Simulation summary

crystal  symmetry  theory  result  observed
GaAl5P3As3  P3m1  PET-OMat-S (machine-learned potential)  elastic constant C44 37.97 GPa; VRH Poisson's ratio 0.252; empirically estimated Vickers hardness 6.489 GPa; longitudinal wave speed c_L in a polycrystal 6.312 km s⁻¹; S-wave velocity of the polycrystalline material 3.632 km s⁻¹; θ_D from elastic constants 427.3 K  -
NbWAl10  P312  MACE-MPA-0 (machine-learned potential)  elastic constant C44 80.02 GPa; VRH Poisson's ratio 0.266; longitudinal wave speed c_L in a polycrystal 7.121 km s⁻¹; S-wave velocity of the polycrystalline material 4.022 km s⁻¹; θ_D from elastic constants 535.1 K  -
InCrCN  P4/mmm  SevenNet-0 (machine-learned potential)  elastic constant C44 82.94 GPa; VRH Poisson's ratio 0.350; longitudinal wave speed c_L in a polycrystal 6.445 km s⁻¹; S-wave velocity of the polycrystalline material 3.093 km s⁻¹; θ_D from elastic constants 455.6 K  -
Cd2PCl  R3m  PBE+D3(BJ)  elastic constant C44 4.89 GPa; VRH Poisson's ratio 0.391; longitudinal wave speed c_L in a polycrystal 3.166 km s⁻¹; S-wave velocity of the polycrystalline material 1.341 km s⁻¹; θ_D from elastic constants 149.4 K  -
KIn2CSb  P4mm  PET-OMat-S (machine-learned potential)  elastic constant C44 8.00 GPa; VRH Poisson's ratio 0.320  -
rock-salt TiN  Fm-3m  PBEsol  elastic constant C44 167.2 GPa  C44 163 GPa (cubic)
Cs2CuAlI6  P4/mmm  PET-OMAD-S (machine-learned potential)  elastic constant C44 11.88 GPa  -
Cs2PbZnBr6  P4/mmm  PET-OMat-S (machine-learned potential)  elastic constant C44 4.87 GPa; VRH Poisson's ratio 0.317; longitudinal wave speed c_L in a polycrystal 2.592 km s⁻¹; S-wave velocity of the polycrystalline material 1.343 km s⁻¹; θ_D from elastic constants 133.4 K  -
Cu3Au3Sn2  P-6m2  MACE-MPA-0 (machine-learned potential)  elastic constant C44 28.35 GPa  -
PbCdSSe  P4/mmm  MACE-MPA-0 (machine-learned potential)  elastic constant C44 18.50 GPa; VRH Poisson's ratio 0.288; longitudinal wave speed c_L in a polycrystal 3.433 km s⁻¹; S-wave velocity of the polycrystalline material 1.872 km s⁻¹; θ_D from elastic constants 210.9 K  -
Hf3Zr2N5  I4/mmm  MACE-MPA-0 (machine-learned potential)  elastic constant C44 103.4 GPa; VRH Poisson's ratio 0.295; longitudinal wave speed c_L in a polycrystal 6.299 km s⁻¹; S-wave velocity of the polycrystalline material 3.396 km s⁻¹; θ_D from elastic constants 494.4 K  -
PbSnC2  P-4m2  LDA  elastic constant C44 97.95 GPa; VRH Poisson's ratio 0.229; longitudinal wave speed c_L in a polycrystal 4.940 km s⁻¹; S-wave velocity of the polycrystalline material 2.929 km s⁻¹; θ_D from elastic constants 375.2 K  -
SrZrB4C4  P4/m  PET-OMAD-S (machine-learned potential)  elastic constant C44 85.52 GPa; VRH Poisson's ratio 0.210; longitudinal wave speed c_L in a polycrystal 8.760 km s⁻¹; S-wave velocity of the polycrystalline material 5.308 km s⁻¹; θ_D from elastic constants 811.4 K  -
ScGaAl2N4  P3m1  SevenNet-0 (machine-learned potential)  elastic constant C44 64.66 GPa  -
Ga4P2AsSb  P-42m  GFN1-xTB (tight binding)  elastic constant C44 36.81 GPa; VRH Poisson's ratio 0.297; empirically estimated Vickers hardness 4.490 GPa; longitudinal wave speed c_L in a polycrystal 4.741 km s⁻¹; S-wave velocity of the polycrystalline material 2.547 km s⁻¹; θ_D from elastic constants 292.1 K  -
Cu  -  LDA  elastic constant C44 99.61 GPa; VRH Poisson's ratio 0.361; longitudinal wave speed c_L in a polycrystal 5.308 km s⁻¹; S-wave velocity of the polycrystalline material 2.474 km s⁻¹; θ_D from elastic constants 375.5 K  C44 75.4 GPa (at room temperature, by averaging published measurements, on single crystals), Poisson's ratio 0.34 (fcc, 293 K), longitudinal speed of sound 5010 m/s (298 K, rolled), transverse speed of sound 2.27 km/s (298 K), Debye temperature 315 K (3-layer polytype, calorimetric, Debye curve fitted where Cm = half of 3R)
InAlPSb  P3m1  PBE+D3(BJ)  elastic constant C44 22.70 GPa; VRH Poisson's ratio 0.283; empirically estimated Vickers hardness 4.421 GPa; longitudinal wave speed c_L in a polycrystal 4.660 km s⁻¹; S-wave velocity of the polycrystalline material 2.563 km s⁻¹; θ_D from elastic constants 282.0 K  -
Fe2Co4TlGa  R-3m  PET-OMat-S (machine-learned potential)  elastic constant C44 58.30 GPa  -
CoNiGe4  P4/nmm  MACE-MPA-0 (machine-learned potential)  elastic constant C44 36.32 GPa  -
WC-type VN  -  PET-OMat-S (machine-learned potential)  elastic constant C44 223.5 GPa  -
Sn3S2Se  P-3m1  PBEsol  elastic constant C44 51.94 GPa; VRH Poisson's ratio 0.266; longitudinal wave speed c_L in a polycrystal 4.285 km s⁻¹; S-wave velocity of the polycrystalline material 2.420 km s⁻¹; θ_D from elastic constants 275.7 K  -
In2AlN3  P3m1  PET-OMAD-S (machine-learned potential)  elastic constant C44 50.30 GPa; VRH Poisson's ratio 0.320; empirically estimated Vickers hardness 9.126 GPa; longitudinal wave speed c_L in a polycrystal 6.175 km s⁻¹; S-wave velocity of the polycrystalline material 3.175 km s⁻¹; θ_D from elastic constants 441.5 K  -
RuNi3Si4  R3  PET-OMat-S (machine-learned potential)  elastic constant C44 79.27 GPa  -
CSi5N8  R-3m  MACE-MPA-0 (machine-learned potential)  elastic constant C44 137.9 GPa  -